First-principles data

rhombohedral GaTlF6 (R-3, No. 148) by TPSSh => calculated direct band gap 4.239 eV
monoclinic Zn2F3I (Cm, No. 8) by vdW-DF3-opt1 => hole effective mass mh* harmonically averaged over directions 1.044 m₀
tetragonal Ti4ZrN4 (I4/m, No. 87), -4.5% biaxial strain in the (001) plane, other dimensions held by r2SCAN meta-GGA (remark: without LO-TO splitting) => maximum zone-center phonon frequency (no LO-TO splitting) 696 cm-1
monoclinic AlNbO4 (P2/c, No. 13) by HSE06 hybrid DFT => calculated direct band gap 4.909 eV
tetragonal MnFe2ZnN (P4/mmm, No. 123), +1% biaxial strain in the (110) plane by DFT (PBEsol) => magnetization M 0.77 μB/atom
HfRhCuSi2 (I-4m2) by BEEF-vdW => ΔHf -0.63 eV atom⁻¹
LaYO2H2 (P-4m2), 1 + 1 superlattice by DFT-LDA => hole effective mass mh* harmonically averaged over directions 1.411 m₀, G_VRH 68.59 GPa, Young's modulus E in the Hill approximation 174.9 GPa, VRH Poisson's ratio 0.275, longitudinal wave speed cL in a polycrystal 6.301 km s⁻¹, transverse sound velocity vt of the polycrystalline aggregate 3.512 km s⁻¹
orthorhombic CsHO (Cmc2_1, No. 36), on the lattice of FrHO by DFT (PBEsol) => lowest zone-center optical phonon frequency (negative if imaginary) 52.09 cm-1, relative permittivity εr (electronic contribution, averaged over directions) 3.005, zero-frequency electronic refractive index (directional average) 1.734
rhombohedral SrCa3S4 (R-3m, No. 166) by DFT (PBEsol) => volume per atom 23.4 Å³/atom
tetragonal Mg3Sc2Rh (P4/mmm, No. 123) by r2SCAN meta-GGA (remark: doubtful) => density of states within about 0.2 eV of the Fermi energy 0.470 states/eV per atom
tetragonal AlBN2 (P-4m2, No. 115), -1.5% uniaxial strain along [100] by rVV10 => strain energy Es 3.185 meV/atom, uniaxial tensile stress (negative in compression) -7.962 GPa
rhombohedral HgIn4P4Se (R3m, No. 160) by rMS-RPBEl (remark: doubtful: it includes the strain energy of another functional's geometry) => ΔHf -0.20 eV atom⁻¹
Li3NbO4 (I4/mmm) by DFT (PBEsol) => lowest zone-center optical phonon frequency (negative if imaginary) -133.8 cm-1
tetragonal BiTeO (I4/mmm, No. 139) by SevenNet-0 (machine-learned potential) (remark: doubtful: it relaxed to a cell whose proportions differ from the given one's by over 8%) => C11 72.24 GPa, C12 58.14 GPa, C13 40.12 GPa, C33 70.91 GPa, C44 -1.46 GPa
Rb2TiCl4Br2 (I4/mmm), +0.8% biaxial strain in the (001) plane by r2SCAN meta-GGA => strain energy Es 0.236 meV/atom, average in-plane stress (σxx + σyy)/2 (tensile > 0) 0.157 GPa
LaTiAu2Ga (I-4m2) by HISS => lowest zone-center optical phonon frequency (negative if imaginary) 75.02 cm-1
tetragonal Mg2ZrIn (P4/mmm, No. 123) by WC+SOC => calculated energy band gap 0.00 eV
monoclinic Sc2Te3 (C2/c, No. 15), at 2 GPa by BEEF-vdW => volume per atom 29.3 Å³/atom [expt.: Sc2Te3 (Fddd) at ambient pressure: volume 29.41 Å³/atom (298 K, diffraction)]
monoclinic Ba2Cu2Cd2S5 (C2/m, No. 12) by r2SCAN meta-GGA => lowest zone-center optical phonon frequency (negative if imaginary) 41.10 cm-1, relative permittivity εr (electronic contribution, averaged over directions) 6.196, zero-frequency electronic refractive index (directional average) 2.489
trigonal In5AlP4As2 (P3m1, No. 156), +1.6% biaxial strain in the (0001) plane by DFT (PBEsol) => strain energy Es 5.486 meV/atom, average in-plane stress (σxx + σyy)/2 (tensile > 0) 2.116 GPa
Mn2SnSe4 (Cmmm) by DFT (PBEsol) => volume per atom 21.4 Å³/atom
tetragonal BeCN2 (I-4m2, No. 119), +2% uniaxial strain along [001] by DFT-LDA => strain energy Es 4.694 meV/atom, uniaxial tensile stress (negative in compression) 8.766 GPa
In3GaAl2P6 (P-4m2) by PET-OMAD-S+D3(BJ) (machine-learned potential) => volume per atom 22.1 Å³/atom
hexagonal Mg2RuSn (P6_3/mmc, No. 194) by DFT (PBEsol) => C33 128.5 GPa, C44 31.82 GPa, VRH Poisson's ratio 0.314, longitudinal wave speed cL in a polycrystal 4.957 km s⁻¹, transverse sound velocity vt of the polycrystalline aggregate 2.581 km s⁻¹, θD from the mean sound velocity 321.8 K